BaB6 (Pm-3m): calculated and measured properties

### Density
| source | value | notes |
|---|---|---|
| r²SCAN+rVV10 | 4.34 g/cm³ | calculated |
| DFT (PBEsol) | 4.384 g/cm³ | calculated |
| DFT (PBE) | 4.32 g/cm³ | calculated |
| r2SCAN meta-GGA | 4.32 g/cm³ | calculated |
| experiment | 4.32 g/cm³ | - |
| experiment | 4.39 g/cm³ | - |
| experiment | 4.25 g/cm³ | X-ray density |
| experiment | 4.36 g/cm³ | cubic, 289 K |

### Volume
| source | value | notes |
|---|---|---|
| SevenNet-l3i5 (machine-learned potential) | 11.19 Å³/atom | calculated |
| r²SCAN-L | 11.06 Å³/atom | calculated |
| B3LYP | 11.22 Å³/atom | calculated |
| HSE06 hybrid DFT | 11.01 Å³/atom | calculated |
| DFT (PBE) | 11.12 Å³/atom | calculated |
| optB86b-vdW | 11.04 Å³/atom | calculated |
| revPBE+D3(BJ) | 10.84 Å³/atom | calculated |
| r2SCAN meta-GGA | 11.1 Å³/atom | calculated |
| AM05 | 10.92 Å³/atom | calculated |
| PBE+D3(BJ) | 10.99 Å³/atom | calculated |
| PET-OMat-S (machine-learned potential) | 11.16 Å³/atom | calculated |
| DFT-LDA | 10.71 Å³/atom | calculated |
| PBE0 | 11.01 Å³/atom | calculated |
| revPBE0 | 11.14 Å³/atom | calculated |
| experiment | 11.11 Å³/atom | diffraction |

### Debye temperature
| source | value | notes |
|---|---|---|
| AM05 | 812.9 K | calculated |
| PET-MAD-S 1.6 (machine-learned potential) | 752 K | calculated |
| r2SCAN meta-GGA | 830.6 K | calculated |
| PET-OMAD-S (machine-learned potential) | 852.9 K | calculated |
| DFT (PBEsol) | 814.8 K | calculated |
| HSE06 hybrid DFT | 831 K | calculated |
| DFT (PBE) | 804.9 K | calculated |
| PET-OMat-S (machine-learned potential) | 790.3 K | calculated |
| optB88-vdW | 806.5 K | calculated |
| MACE-MPA-0 (machine-learned potential) | 782.6 K | calculated |
| experiment | 824 K | - |